DFT results

Task: estimate the DSH result for C8H26Al2N4 in P-1.
Answer: calculated VBM–CBM gap 7.1 eV

Q: What does HSE give for AlNb₂Ti in P4₂/mmc?
A: The heat of formation is -0.2 eV atom⁻¹.

Experiment gives unstrained Fe (fcc, Fm-3m) an ordered moment of 0.7 μB (for Fe, metastable fcc phase).
Q: What does MS-B86bl give for fcc Fe in Fm-3m (-1.5% uniaxial deformation along [110], cell otherwise fixed)?
A: The mean density of states in a window of roughly ±0.2 eV centred on E_F is 1.015 states/eV per atom, the Fermi velocity averaged over the Fermi surface is 3.537 10⁵ m/s, the spin polarisation of the electronic states near the Fermi level is -70.88 %, the maximum site-projected spin moment is 2.683 μ_B, the E_strained − E_unstrained is 0.545 meV/atom and the uniaxial normal stress (compression negative) is -0.762 GPa.

Measurements on Nb2SnO6 (C2/c) find a band gap of 2.3 eV.
Q: What does r²SCAN give for foordite (Nb₂SnO₆)?
A: The calculated VBM–CBM gap is 1.9 eV.

Q: What does MVS give for Fe2Pt5Ni3 in C2/m?
A: The mean density of states in a window of roughly ±0.2 eV centred on E_F is 0.742 states/eV per atom, the spin polarisation of the electronic states near the Fermi level is -64.11 % and the maximum site-projected spin moment is 3.245 μ_B.

Q: What does GGA-PBEsol give for Al₄PbBaS₈ in P422 (-3% isotropic strain within the (100) plane)?
A: The E_strained − E_unstrained is 13.61 meV/atom and the average in-plane stress (σ_xx + σ_yy)/2 (tensile > 0) is -3.114 GPa.

Q: What does r²SCAN give for Ag3Sn in P63/mmc?
A: The optical reflectivity at a wavelength of 589 nm is 71.85 %, the refractive index at 589 nm is 2.084, the extinction coefficient k at 589 nm is 4.484 and the extinction coefficient k at 193 nm is 1.503.

Task: estimate the PET-OMat-S (machine-learned potential) result for Li₂MgSiTe₄ in I-42m.
Answer: atomic volume 31 Å^3/atom